DFT results

* ScTaV2Re2 (space group Imm2): MACE-MPA-0 (machine-learned potential) Voigt–Reuss–Hill shear modulus 60.34 GPa, Hill-averaged Young's modulus 165.0 GPa
* NbWS2Te2 (space group P-6m2): SCAN DOS near EF (about ±0.2 eV) 0.663 states/eV per atom
* H2SeO4 (space group P212121), +1% uniaxial strain along [010], other dimensions held: r2SCAN+D3(BJ) total energy per atom referenced to zero strain -0.083 meV per atom, uniaxial stress (tension positive) 0.472 GPa
* AuAgBrI (space group P3m1): MACE-MPA-0 (machine-learned potential) (remark: doubtful: it includes the strain energy of another functional's geometry) heat of formation -0.19 eV per atom
* TaCrN2 (space group P4/mmm): r2SCAN mass per unit volume 10.77 g/cc, average distance from each atom to its closest neighbor 2.137 Å, length of lattice vector a 3.069 Å, cell length c 4.274 Å, avg. NN distance at the Cr site (6 neighbors) 2.159 Å
* CoMnP (space group P-62m), -0.75% uniaxial strain along [1-100]: PBEsol atomic volume 10.8 Å³ per atom; vs expt.: unstrained CoMnP (Pnma): volume 11.68 Å³/atom (diffraction)
* Mg2Pb (space group Fm-3m): r2SCAN calculated Eg (direct) 0.651 eV
* Ti6GaSn (space group P-6m2): PBE length of lattice vector a 5.812 Å, cell length c 4.708 Å, mass per unit volume 5.735 g/cc, average distance from each atom to its closest neighbor 2.881 Å
* CuZn4O5 (space group I-4m2): r2SCAN atomic volume 11.8 Å³ per atom
* Cu2InAlTe4 (space group I-4), -1.2% uniaxial strain along [110]: LDA hole effective mass (harmonic mean over directions) 0.118 m_0
* trigonal lithium niobate: r2SCAN total (electronic + ionic) dielectric constant 34.3; vs expt.: static permittivity 28 (single crystal, 298 K, component along modulating field)
* Mg3CTe (space group Pm-3m), -1.2% biaxial strain in the (001) plane: SevenNet-l3i5 (machine-learned potential) atomic volume 17.9 Å³ per atom